Simulation summary

Measurements on La4FeSb2S10 (phase not stated) find an optical gap of 1.0 eV. At the HISS level, La4FeSb2S10 (space group Pbcm, orthorhombic) (at the r²SCAN equilibrium geometry) shows a computed band gap of 2.80 eV.
Experiment gives In6S7 (P21/m) a band gap of 0.64 eV (single crystal, electrical conductivity and Hall coefficient against temperature). According to r2SCAN0, In6S7 (hexaindium heptasulfide) (space group P2_1/m, monoclinic) has a computed band gap of 1.66 eV.
According to HSE06, corrected for spin-orbit coupling, barite-type lead(II) sulfate has a computed band gap of 5.07 eV.
According to HSE06+D3, orthorhombic BaI2 (space group Pnma) has a computed band gap of 4.10 eV.